Computed values

V4GaGe in P4/mmm, -1% biaxial strain in the (001) plane by DFT-PBEsol => DOS near E_F (about ±0.2 eV) 0.744 states/eV per atom, ΔE vs. the undeformed cell 2.775 meV per atom, average of the two in-plane principal stresses (tension taken as positive) -3.502 GPa
fluorite calcium difluoride by DFT-HSE06 => calculated minimum direct band gap 9.787 eV; vs expt.: smallest direct gap 12.1 eV (far-UV reflectance)